formula; symmetry; system; theory; remark; result; measured
orthorhombic AlGaNSb; Pmn21, #31; -; PBEsol; -; computed bandgap energy 0.00 eV; -
InSb3N2As2; P3m1; -; HSE06; -; atomic volume 28.4 Å^3/atom; -
Sn2Si2CGe3; Amm2; -; SevenNet-0 (machine-learned potential); doubtful: it relaxed to a cell whose proportions differ from the given one's by over 8%; "G_VRH 19.81 GPa; Young's modulus (Voigt–Reuss–Hill average) 52.85 GPa; max. Γ phonon freq. (computed cell) 514.6 1/cm; isotropic Poisson ratio (VRH) 0.334; estimated Vickers hardness (empirical correlation) 2.992 GPa; aggregate compressional wave velocity VP 4.032 km s⁻¹"; -
orthorhombic Mo-Pt compound MoPt2; Immm, #71; -1.6% isotropic strain within the (100) plane; r2SCAN+SOC; -; atomic volume 14.8 Å^3/atom; unstrained MoPt2 (Immm): volume 14.77 Å³/atom (diffraction)